{"formula": "orthorhombic Sr5(BO3)3Cl", "sg": "C222_1", "xc": "PBE0", "calculated band gap [eV]": 6.37}
{"formula": "trigonal Ba3Si6O9N4", "sg": "P3", "xc": "r2SCAN", "formation energy [eV per atom]": -2.64}
{"formula": "orthorhombic Ta4BeB3(110) surface", "sg": "Pmm2", "xc": "r2SCAN", "surface energy [J/m²]": 3.50}
{"formula": "AlAsO3", "sg": "Pnma", "xc": "HSE06", "calculated least direct gap [eV]": 5.00, "density [g/cm³]": 5.08, "energy above competing phases [meV/atom]": 277}
{"formula": "rhombohedral RbIrS2(10-17) surface", "sg": "R-3m", "xc": "r2SCAN", "surface energy [J/m²]": 0.57}
{"formula": "spinel CoCr2O4", "sg": "Fd-3m", "xc": "derived from the RPA on the spins' coupling (on r²SCAN+U's orbitals)", "lead of the best antiparallel order over parallel spins by the RPA [meV per magnetic atom]": 45}
{"formula": "orthorhombic Ga4SnS7", "sg": "Pmn2_1", "xc": "GW (G0W0 from HSE06)", "calculated band gap [eV]": 4.11, "experiment": "Ga4SnS7 (Pc): band gap = 3.1 eV"}
{"formula": "rock-salt NaH", "xc": "r2SCAN", "shear modulus [GPa]": 22, "Young's modulus [GPa]": 50}